Compound  Symmetry  System  Functional  Result  measured
PdPtSi  P6̄2m, No. 189  -  PET-OMat-S (machine-learned potential)  arithmetic mean of the Voigt and Reuss shear moduli 52.11 GPa; Hill Young's modulus EH 143.2 GPa; elastic constant C11 268.1 GPa; elastic constant C12 189.0 GPa; elastic constant C13 153.1 GPa; elastic constant C33 207.8 GPa  -
CuGaCd  Pmmm, No. 47  -0.75% biaxial strain in the (001) plane  PET-MAD-S 1.6 (machine-learned potential)  ΔE vs. the undeformed cell 1.151 meV/atom; avg. in-plane stress (+ = tension) -1.358 GPa  -
LiAg₃Ir₂O₆  C2/m, No. 12  -2% uniaxial strain along [010]  PBEsol  net magnetization 0.16 μ_B/atom  -
FeNi2  I4/mmm  -  LDA  net magnetization 1.17 μ_B/atom  FeNi2 (alloy, Fm-3m): saturation moment per atom = 1.444 μB (2 K, SQUID)
Ce₂YLuO₆  P3m1, No. 156  -  PBEsol  atomic volume 13.8 A^3/atom  -
Au3NbSe4  P-43m  -  r²SCAN  reciprocal of the direction-averaged inverse hole effective mass 0.431 m₀; arithmetic mean of the Voigt and Reuss shear moduli 17.28 GPa; Hill Young's modulus EH 44.28 GPa; elastic constant C11 66.91 GPa; elastic constant C12 17.19 GPa  -
CaHfO₂S  P4/mmm, No. 123  -  SevenNet-l3i5 (machine-learned potential)  frequency of the lowest Γ-point optical mode (negative values denote imaginary frequencies) -200.3 cm⁻¹  -
SnTiTe₄  P3̄m1, No. 164  at 1.5 GPa  rev-vdW-DF2  atomic volume 28.3 A^3/atom  -
TiOF  R3̄m, No. 166  -0.5% biaxial strain in the (0001) plane  AM05  calculated electronic band gap 0.00 eV  -
Mg2CdZnO4  Pm  -  AM05  bulk modulus B 119 GPa  -
OsPSb  Pmn2₁, No. 31  -  HSE06@PBE  calculated lowest direct bandgap 1.543 eV  -
orthorhombic PdSn  -  -0.5% biaxial strain in the (010) plane  PBEsol  longest Sn–neighbour distance in the first coordination sphere 2.797 Å; strain perpendicular to the (010) plane 0.699 %  -
Pb3SeO6  Cmcm  -  r²SCAN  electron effective mass 0.57 m₀  -
SiGe  Imm2  -  PBE  atomic volume 23.2 A^3/atom  -
ordered Zr₀.₅Ti₀.₅O₂  I4̄m2, No. 119  -2.4% uniaxial strain along [110]  LDA  ΔE vs. the undeformed cell 3.089 meV/atom; uniaxial stress (+ tensile, − compressive) -3.153 GPa  -
vacancy-ordered double perovskite Cs₂TeI₆  -  +2% uniaxial strain along [111]  LDA  calculated electronic band gap 0.94 eV  unstrained Cs2TeI6 (Fm-3m): band gap = 1.5 eV (powder, 300 K, UV-vis absorption)